First-principles data

TlNiAlF6 in P312, +1.2% biaxial strain in the (0001) plane
functional: DFT (r2SCAN)
largest spin moment on one atom: 1.761 μB
energy relative to the unstrained cell: 1.223 meV/atom
mean in-plane stress, positive in tension: 1.317 GPa

ordered TiNi₂Al₀.₅Ga₀.₅ in P4/mmm
functional: DFT (PBEsol)
density of states within about 0.2 eV of the Fermi level: 0.912 states/eV per atom
shear modulus (Hill average): 51.53 GPa
Young's modulus (Hill average): 140.8 GPa
elastic constant C11: 283.5 GPa
elastic constant C12: 92.79 GPa
elastic constant C13: 163.2 GPa

tungsten molybdenum chromium nitride W₂MoCrN₄ in P-6m2
functional: hybrid DFT (HSE06)
density of states within about 0.4 eV of the Fermi level: 0.419 states/eV per atom

Y2Ru3Cu in R-3m, +1.2% biaxial strain in the (0001) plane
functional: DFT (PBEsol)
density of states within about 0.2 eV of the Fermi level: 1.087 states/eV per atom
energy relative to the unstrained cell: 4.740 meV/atom
mean in-plane stress, positive in tension: 3.580 GPa

ordered SrZr₀.₅Ti₀.₅O₃ in Fm-3m
functional: r2SCAN+rVV10
electron effective mass: 0.62 m_e

In₃Y₄Fe₂ intermetallic in P2/m
functional: MS-B86bl
volume: 23.7 Å³/atom

Co3Au3Sn2 in P-4m2
functional: MACE-MPA-0 (machine-learned potential)
shear modulus (Hill average): 30.13 GPa
Young's modulus (Hill average): 83.91 GPa
Poisson's ratio (Hill average): 0.392
longitudinal speed of sound in a polycrystal: 3.624 km/s
transverse speed of sound in a polycrystal: 1.525 km/s
elastic Debye temperature: 203.3 K

BiLa₂N in P4/nmm
functional: hybrid DFT (HSE06)
density of states within about 0.2 eV of the Fermi level: 0.048 states/eV per atom

SnZn5Se2Te4 in P3m1
functional: SCAN
remark: doubtful: it includes the strain energy of another functional's geometry
formation energy: -0.44 eV/atom

ordered Ga₀.₈Al₀.₂P in I-4m2
functional: GFN1-xTB (tight binding)
volume: 22.3 Å³/atom

2H-molybdenum ditelluride, +1.5% biaxial strain in the (11-20) plane, other dimensions held
functional: HISS
computed band gap: 1.29 eV
measured: unstrained MoTe2 (2H, P63/mmc): band gap = 0.88 eV (300 K, infrared measurement at ambient conditions)

Ag₂Br₂I₂Zn in P1
functional: DFT (LDA)
hole mass (harmonic mean over directions): 0.451 m_e

sodium scandium oxide NaScO₂ in R-3m
functional: DFT (r2SCAN)
formation energy: -2.84 eV/atom

calcium iridate in P6₃22, at 6 GPa
functional: DFT (PBEsol)
volume: 12.7 Å³/atom
measured: CaIrO3 (Cmcm) at ambient pressure: volume = 11.29 Å³/atom (2 K, diffraction)

CoFe3N4 in Fmm2
functional: vdW-DF2
density of states within about 0.4 eV of the Fermi level: 0.610 states/eV per atom

Ta₃W₃Mo₂ intermetallic in Cmm2
functional: DFT (LDA)
volume: 15.9 Å³/atom

RhSn4 in P3121, at 2 GPa
functional: DFT (r2SCAN)
change in volume: -2.316 %

Ag₂MgO₄Si in I-4, at 2 GPa
functional: DFT (PBEsol)
electron effective mass: 0.36 m_e

ordered MgSe₀.₁₂₅Te₀.₈₇₅ in Fmm2, +1.5% biaxial strain in the (100) plane, other dimensions held
functional: WC
hole mass (harmonic mean over directions): 0.719 m_e

CoRuNi₂Cu₈ intermetallic in I4/mmm
functional: DFT (r2SCAN)
bulk modulus: 184 GPa

uranium palladium antimonide UPdSb₂ in P4/nmm
functional: BLYP
magnetic moment: 0.00 μB/atom

ReNb2WSe8 in Pmm2
functional: HSE06+D3(BJ)
remark: doubtful: it includes the strain energy of another functional's geometry
formation energy: -0.78 eV/atom

orthorhombic bismuth ferrite, at 2 GPa
functional: DFT (PBEsol)
remark: not the ground state
density of states within about 0.4 eV of the Fermi level: 0.647 states/eV per atom
spin polarisation near the Fermi level: -58.18 %
largest spin moment on one atom: 2.660 μB
measured: BiFeO3 (R3c) at ambient pressure: ordered moment = 3.8 μB (for Fe, approximate)

iron germanide Fe₄Ge in I4/m, spins 120° spiral
functional: DFT (r2SCAN)
density of states within about 0.4 eV of the Fermi level: 0.990 states/eV per atom
largest spin moment on one atom: 2.463 μB